Simulation summary

[r2SCAN+rVV10] TiRu3Al6 (Amm2), +2% biaxial strain in the (010) plane: density of states within about 0.2 eV of the Fermi level = 0.361 states/eV per atom
[DFT (PBE)] Hf4FeP (P4/mcc): magnetic moment = 0.00 μB per atom
[DFT (PBEsol)] Ti3CN2 (C2/m), C2/m ordering: density of states within about 0.4 eV of the Fermi level = 0.336 states/eV per atom, energy relative to the C2/c order = 1.644 meV/atom
[DFT (PBE)] Cu3Au-type Pt3Cd: bulk modulus = 189 GPa
[DFT (PBE)] ilmenite sodium bismuthate(V): lattice constant a = 5.673 Å, lattice constant c = 16.28 Å, density = 6.146 g/cm³, mean distance to the nearest neighbour = 2.182 Å; vs measured: a = 5.567, c = 15.989 Å (diffraction), density 6.5 g/cm³ (given as relative density)
[LAK] Au2PdSn2Sb (P-4m2): density of states within about 0.2 eV of the Fermi level = 0.390 states/eV per atom
[PBE+D3(BJ)] TlGaSeTe (P-6m2), (0001) plane strained biaxially by -1.5%: lattice constant a = 4.064 Å, lattice constant c = 16.57 Å, density = 6.737 g/cm³, mean distance to the nearest neighbour = 2.638 Å, shortest distance from Tl to its first shell of neighbours = 2.714 Å, longest distance from Tl to its first shell of neighbours = 2.849 Å
[DFT (PBEsol)] ferroelectric lithium tantalate: mean electronic relative permittivity = 5.101, long-wavelength refractive index (mean over directions) = 2.258, birefringence (extraordinary less ordinary index) = 0.024; vs measured: electronic permittivity 4.53 (single crystal, along c, 300 K, infrared reflectivity fit), refractive index 2.175 (single crystal, at 589 nm), size of the birefringence 0.006 (single crystal, at 589 nm)
[DFT (PBEsol)] Pb2GeSi5 (Cm) (remark: doubtful): density of states within about 0.2 eV of the Fermi level = 0.108 states/eV per atom
[DFT (PBEsol)] LuIn3 (Pm-3m): bulk modulus = 63 GPa
[HSE06 hybrid DFT] CuAlSb4O12 (P2/m): calculated band gap = 0.00 eV
[PET-OMat-S+D3(BJ) (machine-learned potential)] MgZnTe2 (P3m1): lowest optical phonon at the zone centre (negative if imaginary) = 31.72 cm⁻¹